| crystal | space group | system | observed | method | remark | result |
|---|---|---|---|---|---|---|
| CoF2 | P42/mnm | -0.8% biaxial strain in the (001) plane | - | SevenNet-l3i5 (machine-learned potential) | - | strain energy 0.606 meV atom⁻¹; average in-plane normal stress (+ tensile, − compressive) -1.009 GPa |
| CaMgPt3O8 | R3m, No. 160 | - | - | DFT-PBE | - | calculated direct band gap 1.415 eV |
| MoReSn2Te8 | P3m1, No. 156 | - | - | DFT (LDA) | - | electronic density of states near the Fermi level (within about 0.4 eV) 0.551 states/eV per atom |
| SrTl | Pm-3m | +2.4% biaxial strain in the (001) plane, other dimensions held | - | DFT-PBEsol | - | lowest ω_opt(Γ) (< 0 if imaginary) 83.54 1/cm |
| TiTaS2Te2 | - | two-dimensional crystal | - | PBEsol+SOC | - | electronic density of states near the Fermi level (within about 0.2 eV) 0.610 states/eV per atom |
| Ti4MoC2N3 | R3m | - | - | DFT-PBEsol | - | electronic density of states near the Fermi level (within about 0.2 eV) 0.421 states/eV per atom |
| CuO | P42/mmc | - | CuO (C2/c): Debye temperature = 390 K (calorimetric, low-temperature heat capacity) | DFT-r2SCAN | - | θ_D from elastic constants 293.9 K |
| HfWTi2O8 | Pm | -1.5% uniaxial strain along [100] | - | SevenNet-0 (machine-learned potential) | - | strain energy 0.877 meV atom⁻¹; applied uniaxial stress (σ > 0 for tension) -1.586 GPa |
| PbZn4Se5 | I4/mmm, No. 139 | at 4.5 gigapascals | - | vdW-DF2 | doubtful | electronic density of states near the Fermi level (within about 0.2 eV) 0.167 states/eV per atom |
| HfSiGe2 | Pm | - | - | DFT-PBE | - | density 6.799 g/cm3; average nearest-neighbor distance 2.535 angstrom; length of lattice vector a 3.024 angstrom; b 4.034 angstrom; unit cell dimension c 7.136 angstrom; interaxial angle β in the conventional cell 99.21 degrees |
| InGaSe2 | P63mc, No. 186 | - | - | PET-OMAD-S+D3(BJ) (machine-learned potential) | - | polycrystalline shear modulus in the Voigt-Reuss-Hill approximation 16.23 GPa; E_VRH 42.20 GPa; second-order elastic constant C11 75.76 GPa; second-order elastic constant C12 26.93 GPa; second-order elastic constant C13 15.13 GPa; second-order elastic constant C33 57.17 GPa |
| WPCl | P-6m2, No. 187 | - | - | PBE+D3(BJ) | - | density 8.190 g/cm3; average nearest-neighbor distance 2.505 angstrom; length of lattice vector a 3.005 angstrom; unit cell dimension c 12.98 angstrom; mean bond length between the Cl site and its 3 nearest neighbours 2.525 angstrom |
| SnSb2Te4 | - | two-dimensional crystal, strained -0.8% along both in-plane axes | - | DFT-PBE | - | electron affinity χ 4.19 eV |
| InGaSSe | P3m1, No. 156 | biaxially strained by -1.5% in the (0001) plane | - | DFT (LDA) | - | hole conductivity effective mass (directional harmonic mean) 0.237 m_e |
| HfSeTe | - | two-dimensional crystal | - | DFT-PBEsol | doubtful | vacuum work function 4.77 eV |
| PdAuAg2 | Pmm2 | -2% biaxial strain in the (001) plane | - | r2SCAN+rVV10 | doubtful: the k-mesh, or the interpolation on it, may be too coarse | electronic density of states near the Fermi level (within about 0.2 eV) 0.274 states/eV per atom; average electron speed at the Fermi level 10.06 10⁵ m/s |